[SevenNet-l3i5 (machine-learned potential)] NaCl-type indium(III) phosphide (remark: without LO-TO splitting): highest zone-center phonon frequency = 107 cm⁻¹ [observed: InP (zinc blende, F-43m): highest zone-centre phonon 305 cm⁻¹ (single crystal, 300 K, Raman scattering)]
[Tersoff (force field)] α-quartz silicon dioxide, under biaxial strain of +2.25% in the (0001) plane (remark: without LO-TO splitting): highest zone-center phonon frequency = 1215 cm⁻¹ [observed: unstrained SiO2 (P3221): highest zone-centre phonon 1157 cm⁻¹ (1.5 K, infrared reflectivity fit)]
[PET-OMAD-S (machine-learned potential)] LiZn2 (space group P6/mmm) (remark: without LO-TO splitting): highest zone-center phonon frequency = 288 cm⁻¹
[DFT (PBEsol)] VWN2 (space group P-3m1), same cell size and shape as CrWN2 (remark: without LO-TO splitting): highest zone-center phonon frequency = 677 cm⁻¹
[PET-OMAD-S (machine-learned potential)] zirconium diselenide, 2D slab (remark: without LO-TO splitting): highest zone-center phonon frequency = 256 cm⁻¹
[WC] Ti2CdPb (space group Pmmm), under biaxial strain of +1.5% in the (001) plane (remark: without LO-TO splitting): highest zone-center phonon frequency = 219 cm⁻¹
[PET-OMat-S (machine-learned potential)] rock-salt lanthanum phosphide (space group Fm-3m), under biaxial strain of +2.4% in the (001) plane, other dimensions fixed (remark: without LO-TO splitting): highest zone-center phonon frequency = 157 cm⁻¹
[MACE-MPA-0 (machine-learned potential)] Pb3Hg2S5 (space group C2/m) (remark: without LO-TO splitting): highest zone-center phonon frequency = 227 cm⁻¹
[DFT (PBEsol)] KH2PO3S (space group Cm), under biaxial strain of -0.5% in the (010) plane (remark: without LO-TO splitting): highest zone-center phonon frequency = 2274 cm⁻¹
[DFT-LDA] Pb3SSe2 (space group P-3m1) (remark: without LO-TO splitting): highest zone-center phonon frequency = 128 cm⁻¹
[PET-OMat-S (machine-learned potential)] ordered NiGe0.25Si0.75 (space group Pm) (remark: without LO-TO splitting): highest zone-center phonon frequency = 392 cm⁻¹
[SevenNet-l3i5 (machine-learned potential)] wurtzite InAs (space group P63mc), +2.4% biaxial strain in the (11-20) plane (remark: without LO-TO splitting): highest zone-center phonon frequency = 200 cm⁻¹ [observed: InAs (P63mc): highest zone-centre phonon 217.2 cm⁻¹ (nanostructure, 78 K, Raman scattering)]
[PET-MAD-S 1.6 (machine-learned potential)] ordered Ba0.5Sr0.5Si2 (space group P2/m) (remark: without LO-TO splitting): highest zone-center phonon frequency = 410 cm⁻¹
[SevenNet-l3i5 (machine-learned potential)] Cu3ZnF8 (space group Cmmm) (remark: without LO-TO splitting): highest zone-center phonon frequency = 421 cm⁻¹
[PET-OMAD-S+D3(BJ) (machine-learned potential)] Cd2ZnTe3 (space group I-4m2), ε_[001] = -3%, uniaxial (remark: without LO-TO splitting): highest zone-center phonon frequency = 186 cm⁻¹
[DFT (PBEsol)] calcite-type GaBO3 (space group R-3c) (remark: without LO-TO splitting): highest zone-center phonon frequency = 1232 cm⁻¹
[Tersoff (force field)] ordered Ge0.75Si0.25 (space group C2/m), under biaxial strain of -3% in the (001) plane, other dimensions fixed (remark: without LO-TO splitting): highest zone-center phonon frequency = 542 cm⁻¹
[MACE-MPA-0 (machine-learned potential)] Sn2HfZrO6 (space group Fm-3m) (remark: without LO-TO splitting): highest zone-center phonon frequency = 817 cm⁻¹
[SCAN] cubic hafnia (space group Fm-3m) (remark: without LO-TO splitting): highest zone-center phonon frequency = 587 cm⁻¹ [observed: HfO2 (P21/c): highest zone-centre phonon 773 cm⁻¹ (Raman scattering)]
[DFT (PBEsol)] HfSn2SiO8 (space group Cmmm), under biaxial strain of +3% in the (001) plane, other dimensions fixed (remark: without LO-TO splitting): highest zone-center phonon frequency = 728 cm⁻¹
[MACE-MPA-0 (machine-learned potential)] ordered HfS1.75Se0.25 (space group R3m) (remark: without LO-TO splitting): highest zone-center phonon frequency = 324 cm⁻¹
[PET-OMat-S (machine-learned potential)] ordered Ga0.25In0.75Sb (space group Amm2) (remark: without LO-TO splitting): highest zone-center phonon frequency = 178 cm⁻¹
[DFT (PBEsol)] ordered AlAs0.75Sb0.25 (space group Pmm2) (remark: without LO-TO splitting): highest zone-center phonon frequency = 370 cm⁻¹
[DFT (PBE)] ordered Mg0.5Cd0.5S (space group R-3m), under biaxial strain of -1.5% in the (0001) plane (remark: without LO-TO splitting): highest zone-center phonon frequency = 280 cm⁻¹